Calculated properties

NaYS2 (space group R-3m, #166), neutral Cu interstitial (Cu_i), 28-atom cell, from the pure elements / DFT (LDA) (remark: doubtful: it includes the strain energy of another functional's geometry) / E_f: 1.78 eV
AlCl3 (space group C2/m, #12) / PBE+D3(BJ) / average electronic part of the relative permittivity: 3.114 / directionally averaged long-wavelength refractive index: 1.765; vs experimental value: refractive index 1.56 (at 589 nm)
alpha-GeS, isolated sheet, 1 layer / rVV10 / E_vac − E_VBM: 5.12 eV; vs experimental value: GeS (orthorhombic (GeS-type, Pnma)): ionisation energy 5.7 eV (photoemission)
Lu (space group P63/mmc), (0001) surface, 16.1 Å film / r2SCAN+SOC (remark: doubtful: it includes the strain energy of another functional's geometry) / γ_surf: 1.31 J m-2
PbSnSSe (space group R3m, #160) / DFT-PBE (remark: without LO-TO splitting) / ω_max(Γ): 181 cm-1
rock-salt ZrN (space group Fm-3m, #225), (110) face, 6.4 Å film / DFT (LDA) (remark: doubtful: it includes the strain energy of another functional's geometry) / γ_surf: 3.15 J m-2
ScAgP2S6 (space group P-31c, #163), isolated sheet, 2 layers / DFT-r2SCAN / E_vac − E_VBM: 6.35 eV
Li8S3O (space group Pm-3m, #221) / DFT-PBE / a-axis length: 5.454 angstrom
Ca4PSbO (space group I4mm, #107), neutral O vacancy (VO), 35-atom cell, from the pure elements / MACE-MPA-0 (machine-learned potential) / E_f: 6.76 eV
ZrSiO4 (space group I41/amd), (110) surface, 4.7 Å film / HSE06@PBE / theoretical band gap Eg: 5.94 eV; vs experimental value: bulk ZrSiO4 (I41/amd): band gap 7.1 eV (estimate from synchrotron-excited luminescence spectra)
TiO2(B) (space group C2/m), (001) surface, 12.7 Å film / DFT (LDA) (remark: doubtful: it includes the strain energy of another functional's geometry) / γ_surf: 0.89 J m-2; vs experimental value: TiO2 (rutile, P42/mnm): mean surface energy 2.2 J/m² (calorimetry)
Co, (0001)-oriented slab, about 14 Å thick, with Pd for the outermost Co / DFT-PBE / work function: 4.96 eV
TaWMo (space group I4mm, #107), (100) face, 4.8 Å film / r2SCAN+rVV10 / work function: 3.88 eV
rutile SnO2 (space group P42/mnm), (100) surface, 12.0 Å film / HSE06@PBE / theoretical minimum direct energy gap: 2.863 eV; vs experimental value: bulk SnO2 (P42/mnm): band gap 3.54 eV
Al2Cu (space group Cmcm, #63), (010) face, 17.5 Å film / PBE+D3 / DOS near EF (about ±0.2 eV): 0.344 states/eV per atom
ScGe2SbSe5, isolated sheet / WC (remark: doubtful) / E_vac − E_CBM: 4.07 eV
W3MoS6Se2 (space group Cm) / SevenNet-l3i5+D3(BJ) (machine-learned potential) (remark: without LO-TO splitting) / ω_max(Γ): 425 cm-1
MgSiO3, (100)-oriented slab, about 12 Å thick (on the ordered crystal's own axes) / vdW-DF-C09 / E_vac − E_CBM: 3.29 eV
SnGe6Si (space group P3m1, #156), neutral Si vacancy (VSi), 32-atom cell / optB86b-vdW / DOS near EF (about ±0.4 eV): 0.210 states/eV per atom
CrAsS4, isolated sheet / DFT-HSE06 (remark: not the ground state) / total magnetic moment per atom: 0.50 Bohr magnetons per atom
RuAl (space group P4/mmm, #123), Ga dopant on an Al site (GaAl), under +3% of biaxial strain in the (001) plane, 12.5% Ga / DFT-PBEsol / DOS near EF (about ±0.4 eV): 0.742 states/eV per atom
lonsdaleite Ge, (0001) face, 9.9 Å film, hydrogen-capped / DFT-r2SCAN / surface energy γ relative to the bulk crystal and gas-phase H2: 0.282 J m-2
B2S2Te (space group I4_1md, #109), Ge dopant on a B site (GeB), 1 in 12 / DFT-PBE (remark: doubtful: the moment doesn't fit the electron count, so bands are partly filled on this k-mesh) / theoretical largest energy gap near the Fermi level: 0.784 eV / theoretical HOMO-LUMO gap: 0.000 eV
theta-CuGa2, neutral Cu on the Ga site (CuGa), 24-atom cell / DFT-PBE / DOS near EF (about ±0.4 eV): 0.282 states/eV per atom